r²SCAN+rVV10 gives intermetallic Hf<sub>4</sub>InBi (space group #65) (remark: doubtful: it includes the strain energy of another functional's geometry) a formation energy of -0.19 eV atom⁻¹.
BEEF-vdW predicts that the tantalum tungsten arsenide TaWAs<sub>2</sub> (space group #44) has a formation energy of -0.14 eV atom⁻¹.
SevenNet-0 (machine-learned potential) gives ferroelectric orthorhombic zirconia a formation energy of -3.35 eV atom⁻¹. Experiment gives ZrO2 (phase not stated) a formation enthalpy of -1097 kJ/mol, or -3.79 eV/atom (298 K).
PET-MAD-S 1.6 (machine-learned potential) gives intermetallic ScPt<sub>2</sub>Cd (space group #123) a formation energy of -0.91 eV atom⁻¹.
SevenNet-l3i5 (machine-learned potential) predicts that the copper zirconium sulfide Cu<sub>2</sub>ZrS<sub>3</sub> (space group #11) (remark: doubtful: it includes the strain energy of another functional's geometry) has a formation energy of -0.82 eV atom⁻¹.
r²SCAN gives MoIrRu3Ni3 (space group P-4m2) a formation energy of 0.06 eV atom⁻¹.
r²SCAN gives SbPS (space group #129) (remark: doubtful: it includes the strain energy of another functional's geometry) a formation energy of 0.19 eV atom⁻¹.
PET-OMAD-S (machine-learned potential) predicts that Sn<sub>2</sub>Ge<sub>2</sub>C<sub>3</sub> (space group #160) has a formation energy of 0.79 eV atom⁻¹.
PET-OMat-S (machine-learned potential) predicts that LaPtSnSi (space group Cmcm) has a formation energy of -0.99 eV atom⁻¹.
vdW-DF3-opt1 gives Hg<sub>2</sub>Sn<sub>2</sub>SeTe<sub>3</sub> (space group #12) (remark: doubtful: it includes the strain energy of another functional's geometry) a formation energy of -0.20 eV atom⁻¹.
r²SCAN gives intermetallic TaNiCo<sub>2</sub> (space group #123) a formation energy of -0.19 eV atom⁻¹.
r²SCAN gives the vanadium gallium boride V<sub>2</sub>GaB (space group #194) a formation energy of -0.41 eV atom⁻¹.
r²SCAN gives MgAuCl3 (space group R-3) (remark: doubtful: it relaxed to a cell whose proportions differ from the given one's by over 8%) a formation energy of -1.30 eV atom⁻¹.
LDA gives intermetallic Ca<sub>2</sub>Ni<sub>2</sub>Al (space group #71) (remark: doubtful: it includes the strain energy of another functional's geometry) a formation energy of -0.31 eV atom⁻¹.
GGA-PBEsol predicts that intermetallic Hf<sub>2</sub>RuNiBi<sub>2</sub> (space group #122) has a formation energy of -0.39 eV atom⁻¹.
rev-vdW-DF2 gives NbNO<sub>2</sub>F<sub>6</sub> (space group #12) a formation energy of -2.18 eV atom⁻¹.
GGA-PBEsol predicts that the lithium gallium tin selenide LiGaSnSe<sub>4</sub> (space group #39) has a formation energy of -0.58 eV atom⁻¹.
optB88-vdW predicts that La<sub>2</sub>Y<sub>2</sub>O<sub>4</sub>I<sub>3</sub>Br (space group #107) has a formation energy of -3.24 eV atom⁻¹.
LDA predicts that Sn<sub>4</sub>Si<sub>7</sub>C (space group #156) (remark: doubtful: it includes the strain energy of another functional's geometry) has a formation energy of 0.43 eV atom⁻¹.
SevenNet-l3i5 (machine-learned potential) predicts that nickel disulfide (space group #164) (remark: doubtful: it includes the strain energy of another functional's geometry) has a formation energy of -0.20 eV atom⁻¹. As measured, NiS2 (Pa-3) has a formation enthalpy of -34 kcal/mol (298 K).
PET-MAD-S 1.6 (machine-learned potential) predicts that RaPbCl6 (space group R-3) has a formation energy of -1.65 eV atom⁻¹.
optB86b-vdW gives intermetallic Ti<sub>2</sub>Rh (space group #139) (remark: doubtful: it includes the strain energy of another functional's geometry) a formation energy of -0.63 eV atom⁻¹.
MS0 predicts that calcium pyroniobate (space group #12) (remark: doubtful: it includes the strain energy of another functional's geometry) has a formation energy of -3.16 eV atom⁻¹. In the lab, Ca2Nb2O7 (P21) shows a formation enthalpy of -3346 kJ/mol, or -3.153 eV/atom (298.15 K).
optB88-vdW predicts that SnClI (space group Pnma) has a formation energy of -1.32 eV atom⁻¹.
r²SCAN predicts that Sr<sub>2</sub>CdPBi (space group #11) has a formation energy of -0.96 eV atom⁻¹.
r²SCAN+D3(BJ) predicts that yttrium oxychloride (space group #59) has a formation energy of -3.45 eV atom⁻¹. In experiments on YOCl (P4/nmm), the formation enthalpy is -1005 kJ/mol (powder, 298 K, solution calorimetry in 4 N HCl).
LDA predicts that the cesium indium chloride CsInCl<sub>3</sub> (space group #221) has a formation energy of -1.66 eV atom⁻¹.
GGA-PBEsol predicts that KRbCd2Sb2Cl12 (space group C2) has a formation energy of -1.24 eV atom⁻¹.
rev-vdW-DF2 gives C<sub>2</sub>HgN<sub>2</sub>Te<sub>2</sub> (space group #12) a formation energy of 0.50 eV atom⁻¹.
BEEF-vdW gives intermetallic Hf<sub>3</sub>Pd<sub>5</sub> (space group #123) a formation energy of -0.75 eV atom⁻¹.
GGA-PBEsol gives intermetallic InSnBi (space group #215) a formation energy of 0.12 eV atom⁻¹.
HSE gives MnZn<sub>3</sub>Te<sub>2</sub>Se<sub>2</sub> (space group #35) (remark: not the ground state) a formation energy of -0.68 eV atom⁻¹.